Computed values

compound & space group & system & observed & method & calculated minimum direct band gap [eV] \\
\hline
PbI2 & - & sheet & - & PBE0@PBE & 4.297 \\
CdSnSi2O6 & C2/c & - & - & HSE06@PBE & 4.188 \\
Sc2O3 & C2/m & - & Sc2O3 (Ia-3): optical gap = 5.65 eV (polycrystal, Tauc analysis of the UV absorption edge) & mBJ & 5.507 \\
CuInGeSe4 & I-4 & -1% biaxial strain in the (001) plane & - & GGA-PBEsol & 0.549 \\
Mg2As2O7 & C2/m & on the lattice of Cd2As2O7 & - & PBE+U & 2.226 \\
Ge$_2$SbScSe$_5$ & - & nanosheet & - & r²SCAN & 0.833 \\
titanium dioxide-II & Pbcn, orthorhombic & +1.6% [001] uniaxial strain & unstrained TiO2 (anatase, I41/amd): smallest direct gap = 3.5 eV & GW (G0W0 from PBE) & 4.055 \\
Rb2AgSbO4 & P21/m & on the lattice of Rb2AgAsO4 & - & HSE06@PBE & 2.389 \\
Ba$_2$SrTi$_3$O$_9$ & P4mm, tetragonal & - & - & HSE06 & 3.747 \\
Ba$_2$AgSb & Fm-3m, cubic & ε$_{biax}$ = +1% in the (110) plane, all other strains zero & - & HSE06@PBE & 0.955 \\
Sn5SSeTe3 & I4mm & +2% biaxial strain in the (110) plane & - & AM05 & 0.226 \\
ruthenium disulfide (RuS$_2$) & Pa-3, cubic & fixed RuSe$_2$ cell & unstrained RuS2 (Pa-3): smallest direct gap = 1.85 eV & r²SCAN & 1.179 \\